Calculated properties

Sb4S3Te3, nanosheet, +1% biaxial strain in its plane; PBE (remark: doubtful); electron affinity: 5.1 eV
In3GaP4 [#215], -3% uniaxial strain along [110], other dimensions held; PBE0@PBE; calculated smallest direct gap: 1.977 eV [measured: In0.75Ga0.25P (P63mc): band gap = 1.6 eV (nanostructure, 10 K, photoluminescence assigned to band-to-band emission)]
SnGeSi14 [#111], -1.5% uniaxial strain along [100]; PET-MAD-S 1.6 (machine-learned potential); volume: 21 Å³/atom
Ti2NbVO8 [#47]; PBE; volume: 11 Å³/atom